Calculated properties

AgAlS₂ (P6₃/mmc) | PET-MAD-S 1.6 (machine-learned potential) | volume: 19.7 Å³/atom; vs experiment: AgAlS2 (P3m1): volume = 18.14 Å³/atom (diffraction)
Mo | DFT (r2SCAN) | volume: 15.6 Å³/atom; vs experiment: volume = 15.59 Å³/atom (diffraction)
BaPtSn (P-6m2) | WC | volume: 28.4 Å³/atom
Au₂BaSe₄Sn (I222) | DFT (r2SCAN) | volume: 29.8 Å³/atom
Ba3Sr (Fm-3m) | rMS-RPBEl | volume: 66.0 Å³/atom
CaSnSe2 (P4/mmm) | PET-OMAD-S (machine-learned potential) | volume: 25.9 Å³/atom
Ba₂CuIr (R3m) | r2SCAN+SOC | volume: 35.3 Å³/atom
AlAsSZn (R3m), biaxial ε_∥ = +3%, (10-10) plane | PET-MAD-S 1.6 (machine-learned potential) | volume: 22.2 Å³/atom
B₂Ta₂V (P4/mbm) | SCAN | volume: 11.5 Å³/atom
HfTiZnIn (P4mm), +1.2% biaxial strain in the (001) plane | DFT (r2SCAN) | volume: 18.4 Å³/atom
Ta₂V (P-3m1) | PET-OMat-S (machine-learned potential) | volume: 16.9 Å³/atom
ordered Sn₀.₅Ge₀.₅O₂ (I-4m2) | rigid-ion Morse (force field) | volume: 11.7 Å³/atom
Si3C (C2/m), +0.75% biaxial strain in the (001) plane | PET-OMat-S (machine-learned potential) | volume: 15.3 Å³/atom
monoclinic Cu2GeS3 (Cc), -0.75% biaxial strain in the (001) plane | PET-OMat-S (machine-learned potential) | volume: 18.6 Å³/atom
AuGaI₄ (I-4) | DFT (PBEsol) | volume: 37.3 Å³/atom
AgBaGaZn₂ (Imm2), at a pressure of 2 GPa | hybrid DFT (HSE06) | volume: 22.4 Å³/atom
Fe₂NiPt₅ (I4/mmm) | MACE-MPA-0 (machine-learned potential) | volume: 14.4 Å³/atom
Sn2GeSi7 (R3m) | DFT (r2SCAN) | volume: 23.1 Å³/atom
Li3SbTe4 (I-42m) | AM05 | volume: 32.4 Å³/atom
B₂In₂P₃Sb (R3m) | TM | volume: 19.7 Å³/atom
4H(a)-Se₂Ta, biaxial ε_∥ = -2%, (0001) plane | rVV10 | volume: 22.1 Å³/atom; vs experiment: unstrained Se2Ta (P63/mmc): volume = 21.58 Å³/atom (diffraction)
Ge₅PbSi₂ (Pmm2) | DFT (PBEsol) | volume: 23.9 Å³/atom
ordered NiGa₀.₅Al₀.₅ (P4/mmm) | revTPSS | volume: 11.7 Å³/atom
NiRh₂Ti₃ (P4/mmm) | DFT (PBEsol) | volume: 14.0 Å³/atom